PET-MAD-S 1.6 (machine-learned potential) predicts that TiV₂C₂ (Immm) has an arithmetic mean of the Voigt and Reuss shear moduli of 120.6 GPa, an aggregate Young's modulus Y (VRH) of 299.9 GPa, an isotropic Poisson ratio (VRH) of 0.244, a polycrystalline longitudinal elastic wave velocity vl of 8.258 km/s, a polycrystalline shear wave velocity of 4.807 km/s and a Debye temperature derived from elastic moduli of 712.6 K.
DFT-PBEsol gives Al2B2P3As (P3m1) an arithmetic mean of the Voigt and Reuss shear moduli of 53.86 GPa, an aggregate Young's modulus Y (VRH) of 137.3 GPa, an elastic stiffness constant C11 of 166.2 GPa, an elastic stiffness constant C12 of 61.13 GPa, an elastic stiffness constant C13 of 47.14 GPa and an elastic stiffness constant C33 of 292.9 GPa.
In experiments on CuZnInSe3 (alloy, F-43m), the Debye temperature is 223 K (calorimetric, fit of Cp/T against T² below 6 K). MACE-MPA-0+D3(BJ) (machine-learned potential) predicts that CuZnInSe₃ (Cm) has an arithmetic mean of the Voigt and Reuss shear moduli of 21.02 GPa, an aggregate Young's modulus Y (VRH) of 56.67 GPa, an isotropic Poisson ratio (VRH) of 0.348, a polycrystalline longitudinal elastic wave velocity vl of 4.019 km/s, a polycrystalline shear wave velocity of 1.941 km/s and a Debye temperature derived from elastic moduli of 225.7 K.
SevenNet-0 (machine-learned potential) gives NaLi2IrH6 (P-3m1) an arithmetic mean of the Voigt and Reuss shear moduli of 7.70 GPa, an aggregate Young's modulus Y (VRH) of 19.42 GPa, an elastic stiffness constant C11 of 37.93 GPa, an elastic stiffness constant C12 of 11.25 GPa, an elastic stiffness constant C13 of -1.21 GPa and an elastic stiffness constant C33 of 31.47 GPa.
MACE-MPA-0 (machine-learned potential) predicts that RuSn2 (P4/mmm) has an arithmetic mean of the Voigt and Reuss shear moduli of 25.59 GPa, an aggregate Young's modulus Y (VRH) of 70.29 GPa, an elastic stiffness constant C11 of 133.8 GPa, an elastic stiffness constant C12 of 83.88 GPa, an elastic stiffness constant C13 of 53.29 GPa and an elastic stiffness constant C33 of 186.5 GPa.
SevenNet-l3i5 (machine-learned potential) gives Hf₂ZrNbO₈ (C2/m) an arithmetic mean of the Voigt and Reuss shear moduli of 75.09 GPa, an aggregate Young's modulus Y (VRH) of 201.3 GPa, an isotropic Poisson ratio (VRH) of 0.340, a polycrystalline longitudinal elastic wave velocity vl of 6.543 km/s, a polycrystalline shear wave velocity of 3.219 km/s and a Debye temperature derived from elastic moduli of 460.3 K.
PET-OMat-S (machine-learned potential) predicts that TaVW₆ (Cmmm) has an arithmetic mean of the Voigt and Reuss shear moduli of 104.2 GPa, an aggregate Young's modulus Y (VRH) of 276.8 GPa, an isotropic Poisson ratio (VRH) of 0.328, a polycrystalline longitudinal elastic wave velocity vl of 4.857 km/s, a polycrystalline shear wave velocity of 2.457 km/s and a Debye temperature derived from elastic moduli of 325.1 K.
Stillinger-Weber (force field) gives Zn₃STe₂ (P1) (remark: doubtful: it relaxed to a cell whose proportions differ from the given one's by over 8%) an arithmetic mean of the Voigt and Reuss shear moduli of 25.49 GPa, an aggregate Young's modulus Y (VRH) of 71.16 GPa, a frequency of the highest optical mode at Γ in the computed cell of 399.0 cm^-1, an E − E(C222 ordering) of -11.67 meV atom⁻¹, an isotropic Poisson ratio (VRH) of 0.396 and a polycrystalline longitudinal elastic wave velocity vl of 5.162 km/s.
DFT-r2SCAN predicts that Sr₂BiI (P4/mmm) has an arithmetic mean of the Voigt and Reuss shear moduli of 17.37 GPa, an aggregate Young's modulus Y (VRH) of 43.10 GPa, an elastic stiffness constant C11 of 45.35 GPa, an elastic stiffness constant C12 of 23.92 GPa, an elastic stiffness constant C13 of 6.23 GPa and an elastic stiffness constant C33 of 88.70 GPa.
SevenNet-l3i5 (machine-learned potential) predicts that Mn₃Si₂ (R3̄m) has an arithmetic mean of the Voigt and Reuss shear moduli of 33.43 GPa, an aggregate Young's modulus Y (VRH) of 94.23 GPa, an elastic stiffness constant C11 of 216.0 GPa, an elastic stiffness constant C12 of 181.0 GPa, an elastic stiffness constant C13 of 119.5 GPa and an elastic stiffness constant C33 of 289.5 GPa.
MACE-MPA-0 (machine-learned potential) predicts that Mg₃HfIr₈ (P3m1) has an arithmetic mean of the Voigt and Reuss shear moduli of 48.51 GPa, an aggregate Young's modulus Y (VRH) of 135.2 GPa, an elastic stiffness constant C11 of 309.5 GPa, an elastic stiffness constant C12 of 173.9 GPa, an elastic stiffness constant C13 of 159.6 GPa and an elastic stiffness constant C33 of 306.8 GPa.
MACE-MPA-0 (machine-learned potential) predicts that AlTaN₂O (P4mm) (at 10 gigapascals) (remark: doubtful: it relaxed to a cell whose proportions differ from the given one's by over 8%) has an arithmetic mean of the Voigt and Reuss shear moduli of 89.28 GPa, an aggregate Young's modulus Y (VRH) of 232.8 GPa, an elastic stiffness constant C11 of 351.6 GPa, an elastic stiffness constant C12 of 81.94 GPa, an elastic stiffness constant C13 of 141.5 GPa and an elastic stiffness constant C33 of 351.1 GPa.
SevenNet-l3i5 (machine-learned potential) gives Zr₄NbC₅ (I4/m) an arithmetic mean of the Voigt and Reuss shear moduli of 153.4 GPa, an aggregate Young's modulus Y (VRH) of 377.1 GPa, an elastic stiffness constant C11 of 467.6 GPa, an elastic stiffness constant C12 of 124.4 GPa, an elastic stiffness constant C13 of 106.6 GPa and an elastic stiffness constant C33 of 476.5 GPa.
PET-OMAD-S (machine-learned potential) gives RbKC2 (Cc) an arithmetic mean of the Voigt and Reuss shear moduli of 4.89 GPa, an aggregate Young's modulus Y (VRH) of 13.24 GPa, a frequency of the highest optical mode at Γ in the computed cell of 1837 cm^-1, an E − E(Pmmn ordering) of 21.09 meV atom⁻¹, an isotropic Poisson ratio (VRH) of 0.353 and a polycrystalline longitudinal elastic wave velocity vl of 3.068 km/s.
PET-OMat-S (machine-learned potential) predicts that Sr₃Fe₂O₄Br₂ (I4/mmm) (in the Sr₃Fe₂O₄Cl₂ lattice) has an arithmetic mean of the Voigt and Reuss shear moduli of 42.10 GPa, an aggregate Young's modulus Y (VRH) of 106.9 GPa, an elastic stiffness constant C11 of 158.5 GPa, an elastic stiffness constant C12 of 93.72 GPa, an elastic stiffness constant C13 of 38.04 GPa and an elastic stiffness constant C33 of 91.52 GPa.
PET-MAD-S 1.6 (machine-learned potential) predicts that Ir2AlGa (Fm-3m) has an arithmetic mean of the Voigt and Reuss shear moduli of 97.34 GPa, an aggregate Young's modulus Y (VRH) of 252.8 GPa, an elastic stiffness constant C11 of 306.2 GPa, an elastic stiffness constant C12 of 161.0 GPa, an elastic stiffness constant C44 of 118.4 GPa and an isotropic Poisson ratio (VRH) of 0.299.
DFT-r2SCAN predicts that CuInGeS4 (I-4) has an arithmetic mean of the Voigt and Reuss shear moduli of 22.48 GPa, an aggregate Young's modulus Y (VRH) of 57.59 GPa, an elastic stiffness constant C11 of 62.81 GPa, an elastic stiffness constant C12 of 25.64 GPa and an elastic stiffness constant C13 of 39.10 GPa.
MACE-MPA-0 (machine-learned potential) gives Mg₃TaSe₄ (Cmmm) an arithmetic mean of the Voigt and Reuss shear moduli of 30.28 GPa, an aggregate Young's modulus Y (VRH) of 79.56 GPa, an isotropic Poisson ratio (VRH) of 0.314, a polycrystalline longitudinal elastic wave velocity vl of 4.356 km/s, a polycrystalline shear wave velocity of 2.269 km/s and a Debye temperature derived from elastic moduli of 278.0 K.
PET-OMAD-S (machine-learned potential) gives Ga₄Al₂N₅As (Cm) an arithmetic mean of the Voigt and Reuss shear moduli of 79.64 GPa, an aggregate Young's modulus Y (VRH) of 202.9 GPa, an isotropic Poisson ratio (VRH) of 0.274, an estimated Vickers hardness (empirical correlation) of 12.03 GPa, a polycrystalline longitudinal elastic wave velocity vl of 6.992 km/s and a polycrystalline shear wave velocity of 3.902 km/s.
MACE-MPA-0 (machine-learned potential) predicts that FeMn₂Pt₃ (P3m1) (remark: not the ground state) has an arithmetic mean of the Voigt and Reuss shear moduli of 59.24 GPa, an aggregate Young's modulus Y (VRH) of 156.6 GPa, an isotropic Poisson ratio (VRH) of 0.322, a polycrystalline longitudinal elastic wave velocity vl of 3.965 km/s, a polycrystalline shear wave velocity of 2.032 km/s and a Debye temperature derived from elastic moduli of 278.0 K.
SevenNet-0+D3(BJ) (machine-learned potential) gives Cs₂MgMnAg₂S₄ (C222) an arithmetic mean of the Voigt and Reuss shear moduli of 10.18 GPa, an aggregate Young's modulus Y (VRH) of 26.49 GPa, an isotropic Poisson ratio (VRH) of 0.302, a polycrystalline longitudinal elastic wave velocity vl of 2.848 km/s, a polycrystalline shear wave velocity of 1.518 km/s and a Debye temperature derived from elastic moduli of 170.6 K.
PET-OMat-S+D3(BJ) (machine-learned potential) gives SiCl₄ (I4̄3m) an arithmetic mean of the Voigt and Reuss shear moduli of 2.89 GPa, an aggregate Young's modulus Y (VRH) of 7.04 GPa, an elastic stiffness constant C11 of 5.90 GPa, an elastic stiffness constant C12 of 3.25 GPa, an elastic stiffness constant C44 of 4.84 GPa and an isotropic Poisson ratio (VRH) of 0.216.
DFT-r2SCAN gives NiAs-type MgSe an arithmetic mean of the Voigt and Reuss shear moduli of 37.60 GPa, an aggregate Young's modulus Y (VRH) of 94.89 GPa, an elastic stiffness constant C11 of 121.0 GPa, an elastic stiffness constant C12 of 47.40 GPa and an elastic stiffness constant C13 of 27.70 GPa.
DFT-PBEsol gives KInPo (P2₁/m) an arithmetic mean of the Voigt and Reuss shear moduli of 8.24 GPa, an aggregate Young's modulus Y (VRH) of 21.43 GPa, an isotropic Poisson ratio (VRH) of 0.300, a polycrystalline longitudinal elastic wave velocity vl of 2.346 km/s, a polycrystalline shear wave velocity of 1.254 km/s and a Debye temperature derived from elastic moduli of 123.7 K.